According to HSE06@PBE, the (010) surface of AlGaPAs (Pmc21) (13.6 Å film) has an electron affinity χ of 3.85 eV.
At the GGA-PBEsol level, Ga2Al2AsP3 (Fmm2) shows a mean atomic volume of 20.9 Å³/atom.
At the GGA-PBEsol level, the (100) surface of AlNbO4 (P21) (4.9 Å film) shows an electron affinity χ of 4.56 eV.
At the DFT-LDA level, the (001) surface plane of rutile vanadium dioxide (P4_2/mnm) (4.2 Å thick film) shows a γ_surf of 2.04 J m-2.
At the GGA-PBE level, the (10-10) surface plane of L11 NiCu (R-3m) (3.6 Å thick film) shows a work function Φ of 4.78 eV.
According to EAM (force field), Ag2CuAl (I-4m2) (remark: without LO-TO splitting) has a highest Γ-point phonon frequency of 249 cm-1.
At the optB88-vdW level, Ag substituting for Rb in Cs3RbF4 (Pm-3m) (1 in 4) (remark: doubtful: it includes the strain energy of another functional's geometry) shows a substitution energy E_sub of 4.30 eV.
At the rVV10 level, WTi3Se5Te3 (P3m1) shows an E_form of -0.64 eV per atom.
At the PET-OMAD-S (machine-learned potential) level, the (11-20) surface of TaPbS2 (P63/mmc) (5.1 Å film) shows a γ_surf of 1.08 J m-2.
At the r²SCAN level, Th2SbN2 (I4/mmm) (under -2% of biaxial strain in the (001) plane) shows a N(E) within ~0.4 eV of EF of 0.185 states/eV per atom.
At the MACE-MPA-0 (machine-learned potential) level, a neutral Cd-on-Mg antisite (site 2 of 3) in Mg5CdO6 (C2/m) (36-atom cell, from the pure elements) shows an energy of formation of 3.77 eV.
According to vdW-DF, Bi replacing S (site 2 of 2) in tungsten sulfoselenide (WSeS) (P-6m2) (substituted fraction x = 1/12) (remark: doubtful: it includes the strain energy of another functional's geometry) has a substitution energy E_sub of 3.11 eV.
At the HSE06@PBE level, the (100) surface plane of magnesium metagermanate (MgGeO3) (C2/m) (11.6 Å thick film) shows a theoretical minimum direct band gap of 3.386 eV. Measurements on bulk MgGeO3 (Pbca) find an optical gap of 5.68 eV (polycrystal, 295 K, diffuse reflectance).
According to GGA-PBE, B1 yttrium phosphide has a unit-cell edge length a of 5.666 Å, a calculated density of 4.377 g/cm³, a ⟨dNN⟩ of 2.833 Å and an average distance from P to its 6 nearest neighbors of 2.833 Å. Experiment gives it a = 5.652 Å (diffraction) and a density of 4.32 g/cm³ (X-ray).
According to GGA-PBE, Hg2MgSeTe2 (I-4m2) has a unit-cell edge length a of 4.598 Å, a unit-cell edge length c of 19.25 Å, a calculated density of 6.199 g/cm³, a ⟨dNN⟩ of 2.777 Å and a minimum interatomic distance of 2.747 Å.
At the r²SCAN+D3(BJ) level, a neutral Al vacancy defect in Mg2GaAl3O8 (R-3m) (supercell size: 28 atoms) shows a total spin moment per cell of 3 Bohr magnetons and a highest spin magnetic moment among all atomic sites of 0.489 Bohr magnetons.